Within B3LYP, KRbNaHoF6 (P4_2/mmc) is found to have a computed band gap E_g of 6.65 eV. TiMnCoGa (F-43m) (biaxial ε_∥ = -0.8%, (001) plane) was studied in mTASK, where its computed band gap E_g equals 0.00 eV. Within DFT-HSE06, BaSr2Zn3O6 (C2) is found to have a computed band gap E_g of 3.82 eV. Within HISS, Au2CuIn (P4/mmm) is found to have a computed band gap E_g of 0.00 eV. alpha-Li3N (+2% biaxial strain in (0001), no Poisson relaxation) was studied in GW (G0W0@PBE), where its computed band gap E_g equals 1.71 eV. As measured, unstrained Li3N (hexagonal alpha-Li3N, P6/mmm) has a band gap of 2.18 eV (single crystal, optical measurement). Sn2SiGeO8 (I-4m2) was studied in EV93, where its computed band gap E_g equals 2.14 eV. Pd6Cu2B (Fm-3m) was studied in HSEsol, where its computed band gap E_g equals 0.00 eV. ordered InP0.5As0.5 (Pm) was studied in DFT-r2SCAN, where its computed band gap E_g equals 0.52 eV.